Q: What does DFT-r2SCAN give for Pd2GaTe [P2_1/c, #14]?
A: The volume is 19 Å³/atom.

Q: What does r²SCAN+rVV10 give for Ca3CdTe4 [P-43m, #215]?
A: The volume is 41 Å³/atom.

As measured, CuAlO2 (P63/mmc) has a volume of 9.99 Å³/atom (diffraction).
Task: estimate the DFT-HSE06 result for 2H delafossite CuAlO2.
Answer: volume 10 Å³/atom

Task: estimate the DFT-r2SCAN result for TiWB2 [Pmc2_1, #26].
Answer: volume 10 Å³/atom